{"compound": "MnP-type platinum silicide", "expt.": "formation enthalpy -120 kJ/mol, or -0.62 eV/atom (298.15 K)", "method": "r2SCAN", "enthalpy of formation [eV/atom]": -0.69}
{"compound": "KLi2As", "space_group": "Pmmn", "method": "HSE06", "enthalpy of formation [eV/atom]": -0.67}
{"compound": "intermetallic Y₄Pd₃", "space_group": "I-43d, cubic", "method": "r2SCAN", "enthalpy of formation [eV/atom]": -0.74}
{"compound": "Ag₄PbCu₂O₈ (silver lead copper oxide)", "space_group": "I4/mmm, tetragonal", "method": "r2SCAN", "enthalpy of formation [eV/atom]": -0.46}
{"compound": "PtSeS", "space_group": "Pca2₁, orthorhombic", "method": "r2SCAN+rVV10", "enthalpy of formation [eV/atom]": -0.33}
{"compound": "low-temperature monoclinic CDP", "expt.": "CsH2PO4 (P21/m): formation enthalpy -374 kcal/mol, or -2.027 eV/atom (298 K)", "method": "PBE", "enthalpy of formation [eV/atom]": -1.83}
{"compound": "Cu2GeO4", "space_group": "I-42m", "method": "r2SCAN", "enthalpy of formation [eV/atom]": -1.10}
{"compound": "TaPtGa", "space_group": "F-43m", "method": "r2SCAN", "enthalpy of formation [eV/atom]": -0.69}